AgBeAlO3 (P3m1) by HSE06 => calculated VBM–CBM gap 3.24 eV
LiBeP (P63mc) by HSE06 => calculated VBM–CBM gap 2.17 eV
TlCuCd2As2Se6 (I-42m) by HSE06 => calculated VBM–CBM gap 1.73 eV
MgBi2 (Cmcm) by r2SCAN+rVV10 => calculated VBM–CBM gap 0.00 eV
Ga2AlO4 (R3m) by HSE06 => calculated VBM–CBM gap 3.11 eV
Be4AlSbTe4 (R3m) by HSE06 => calculated VBM–CBM gap 1.62 eV
Ti2Nb2C3N (R-3m) by r²SCAN => calculated VBM–CBM gap 0.00 eV
TiSnO3 (R3m) by DD-r2SCANH with spin-orbit coupling => calculated VBM–CBM gap 2.83 eV [experiment: TiSnO3 (R-3): band gap = 1.82 eV (powder, diffuse reflectance)]
BaRe4B4 (P4_2/n) by r²SCAN => calculated VBM–CBM gap 0.00 eV
Mg2Be4CO4 (I4/mmm) by HSE06 => calculated VBM–CBM gap 3.37 eV
BiGaO3 (R3c) by HSE06 => calculated VBM–CBM gap 4.44 eV
K3BaTa4O12 (Im-3m) by r²SCAN => calculated VBM–CBM gap 0.00 eV
Y2SnSbTe3 (R3m) by vdW-DF-cx => calculated VBM–CBM gap 0.00 eV
LiBeN (P4/nmm) by HSE06 => calculated VBM–CBM gap 5.01 eV
NaBa4Ga2B8O18Br3 (P4_2nm) by DD-r2SCANH with spin-orbit coupling => calculated VBM–CBM gap 6.40 eV
braggite PdPt3S4 by HSE06 => calculated VBM–CBM gap 1.26 eV
MgSnSb2 (I-42d) by HSE06 => calculated VBM–CBM gap 0.96 eV
AgPtRhO4 (Imma) by HSE06 => calculated VBM–CBM gap 2.23 eV
SrHfTi2O7 (I-4m2) by r²SCAN => calculated VBM–CBM gap 2.35 eV
TlInS2 (I4cm) by HSE06 => calculated VBM–CBM gap 1.48 eV [experiment: TlInS2 (layered, C2/c): band gap = 2.28 eV (fundamental absorption edge)]
chalcopyrite AgGaTe2 by HSE06 => calculated VBM–CBM gap 1.25 eV [experiment: band gap = 1.32 eV (chalcopyrite, direct)]
NaTa3Ir3CuSnGeSb2 (R3m) by HSE06 => calculated VBM–CBM gap 0.00 eV
MgAl2SiP4 (I-4) by r2SCAN+rVV10 => calculated VBM–CBM gap 1.61 eV
TiNb2MoB4C2 (R3m) by PBEsol => calculated VBM–CBM gap 0.00 eV